Computed values

We ran DFT-r2SCAN on CaZr2Ir2 (I4/mmm) and found that its ω_p is 3.80 eV, its √⟨v_F²⟩ is 4.20 ×10⁵ m/s, its bulk resistivity × electron mean free path is 15.7 ×10⁻¹⁶ Ω m², its minimum plasma energy ħω_p is 3.24 eV, its maximum plasma frequency is 4.71 eV and its figure of merit ρλ along the optimal transport axis is 11.0 ×10⁻¹⁶ Ω m².
When CsYCrCl6 (C2) is calculated with r2SCAN+U+rVV10, the volume is 33.0 A^3/atom.
We ran r2SCAN+rVV10 on RbLiReCl6 (P-31c) and found that its E_form is -1.52 eV atom⁻¹.
We ran DFT-r2SCAN on SrFeSn3 (I4mm) and found that its ω_p is 3.79 eV, its √⟨v_F²⟩ is 4.94 ×10⁵ m/s, its bulk resistivity × electron mean free path is 19.6 ×10⁻¹⁶ Ω m², its minimum plasma energy ħω_p is 3.29 eV, its maximum plasma frequency is 4.02 eV and its figure of merit ρλ along the optimal transport axis is 17.7 ×10⁻¹⁶ Ω m².
We ran DFT-r2SCAN on Zr4TiRu5 (P4/mmm) and found that its minimum Ti–Ru interatomic distance is 2.72 Å and its minimum Zr–Ru interatomic distance is 2.81 Å.
We ran DFT-r2SCAN on Ba4Ru3NbO12 (R-3m) and found that its E_form is -2.38 eV atom⁻¹.
We ran r2SCAN+rVV10 on Y5Cu2Te2 (Cmce) and found that its Fermi-level DOS projected onto Y 4d orbitals (per eV per Y atom) is 0.90, its Fermi-level DOS projected onto Cu 3d orbitals (per eV per Cu atom) is 0.057, its Fermi-level DOS projected onto Te 5s orbitals (per eV per Te atom) is 0.012 and its Fermi-level DOS projected onto Te 5p orbitals (per eV per Te atom) is 0.071.
When TiOF2 (C2221) is calculated with r2SCAN+SOC, the hole-band spin splitting is 9 meV and the energy separation of the spin-split conduction bands is 8 meV.
We ran DFT-r2SCAN on ZrCu4Zn8 (I4/mmm) and found that its Zr 4d electron count per atom (filled states) is 3.7, its occupied Zr 4d band center relative to the Fermi level is -1.79 eV, its Cu 3d electron count per atom (filled states) is 9.8, its occupied Cu 3d band center relative to the Fermi level is -3.37 eV, its Zn 3d electron count per atom (filled states) is 10 and its occupied Zn 3d band center relative to the Fermi level is -7.52 eV.
When Ti2CN (R-3m) is calculated with DFT-r2SCAN, the real permittivity ε′ at 633 nm is 3.2 and the optical dielectric constant (imaginary part, 633 nm) is 6.1.
When monoclinic As2Se3 (P21/c) is calculated with DFT-HSE06, the calculated bandgap energy is 2.00 eV. As measured, As2Se3 (P21/c) has a band gap of 1.99 eV (single crystal, 10 K, electroabsorption).
When Sr3YbRhO6 (R-3c) is calculated with DFT-r2SCAN, the m*_DOS (electrons) is 27 m0, the effective density of states for electrons at room temperature is 3.4e+21 cm^-3, the energy distance to the next-lowest conduction band with the same spin orientation is 2.07 eV, the hole mass is 6.4 m0, the m_dh* is 13 m0 and the effective density of states in the valence band at room temperature is 1.2e+21 cm^-3.
When BaIn2Sb4 (Pnma) is calculated with r2SCAN+rVV10, the average Bader volume per Ba atom is 29.0 Å3, the average Bader volume per In atom is 25.4 Å3 and the average Bader volume per Sb atom is 37.0 Å3.
We ran r2SCAN+rVV10 on K4PdPtAs2 (C2/m) and found that its J_s is 0.056 T and its electron spin polarisation at ε_F is -41 %.
When CaMgSi (P21/m) is calculated with DFT-r2SCAN, the stiffness matrix element C11 is 113 GPa, the stiffness matrix element C12 is 24.5 GPa, the stiffness matrix element C13 is 21.4 GPa, the stiffness matrix element C22 is 116 GPa, the stiffness matrix element C23 is 27.3 GPa and the stiffness matrix element C33 is 104 GPa.
When B2S3 (P21/c) is calculated with r2SCAN+rVV10 shifted to the HSE06 gap, the photon energy hν at the 1 per micron onset of direct absorption is 3.55 eV, the calculated offset of the absorption onset above the band gap is 0.68 eV, the photon energy hν at the 10 per micron onset of direct absorption is 3.68 eV, the 589 nm absorption coefficient due to k-conserving transitions is 0.00 per μm and the ideal PCE at 0.5 μm absorber thickness (direct transitions only) is 0.9 %.
When La2Au2In (P4/mbm) is calculated with DFT-r2SCAN, the shortest Au–Au bond length is 2.92 Å, the minimum La–Au interatomic distance is 3.05 Å and the minimum Au–In interatomic distance is 3.23 Å.
We ran r2SCAN shifted to the HSE06 gap on Zn3In2O6 (P1) and found that its zero-frequency electronic refractive index is 1.97, its electronic dielectric constant is 3.88, its RI at 589 nm is 2.07, its birefringence in the long-wavelength limit is 0.029, its Δn at 589 nm is 0.038 and its photon energy hν at the 1 per micron onset of direct absorption is 2.47 eV.
We ran DFT-r2SCAN on SrNi4In6 (I-42m) and found that its interband ε_2 at 3 eV is 17 and its interband ε_2 at 5 eV is 6.4.
We ran DFT-r2SCAN on Sc3CrMn8 (P1) and found that its D(E_F) is 0.69 per eV per atom.
We ran r2SCAN+U on BaTi6O11 (Cmc21) and found that its hole effective mass along the b axis is 3.3 m0.
We ran DFT-r2SCAN on HfCu2Zn3 (P63/mmc) and found that its volume-normalized absorption cross section of a small nanosphere in water (400–700 nm) is 17 μm²/μm³ and its volume-normalized absorption cross section of a small nanosphere in water (700–1350 nm) is 4.0 μm²/μm³.
We ran DFT-HSE06 on C13H14O3S (P-1) and found that its calculated bandgap energy is 4.24 eV.
We ran DFT-r2SCAN on Ca6PdPt2 (Immm) and found that its resistivity–mean free path product along the worst axis is 40.2 ×10⁻¹⁶ Ω m².
When PrCuGa3 (I4mm) is calculated with DFT-r2SCAN, the average net Bader charge per Pr atom is 1.47 e, the average net Bader charge per Cu atom is -0.60 e and the average net Bader charge per Ga atom is -0.29 e.
We ran DFT-r2SCAN on Pd3Ag2Au4 (C2/m) and found that its ⟨ε_2^inter⟩ (800–2500 nm) is 20.
We ran DFT-r2SCAN on Ni2PdSi (Cmcm) and found that its real permittivity ε′ at 633 nm is -5.1 and its optical dielectric constant (imaginary part, 633 nm) is 19.
We ran DFT-r2SCAN on Pd3Au2In3 (P63/mcm) and found that its density of states at the Fermi level with spin-orbit coupling is 0.41 per eV per atom.
We ran DFT-r2SCAN on Li2YAlGe2 (Pmc21) and found that its volume is 19.4 A^3/atom.
When Hf2Ni2Sn (P4/mbm) is calculated with DFT-r2SCAN, the average Bader volume per Hf atom is 13.9 Å3, the average Bader volume per Ni atom is 16.4 Å3 and the average Bader volume per Sn atom is 22.8 Å3.
We ran r2SCAN+rVV10 shifted to the HSE06 gap on NbOICl2 (C2) and found that its refractive index at 589 nm at 13° to the c axis is 2.33, its b-axis refractive index at 589 nm is 2.65 and its refractive index n at 20° from [100] (λ = 589 nm) is 3.17.
When BaGdFe2O5 (Pmma) is calculated with r2SCAN+U, the effective mass of holes in the a direction is 3.6 m0.